Formula & Space group & Theory & Remark & Highest Γ-point phonon frequency [cm⁻¹] & experimental value \\
\hline
delafossite CuGaO2 & R-3m & PET-OMat, harmonic, on a structure that the potential relaxed and DFT didn't & without LO-TO splitting & 677 & highest zone-centre phonon 729 cm⁻¹ (rhombohedral delafossite, Raman spectroscopy) \\
WTe2 & Pmn21 & vdW-DF3-opt2 & without LO-TO splitting & 231 & - \\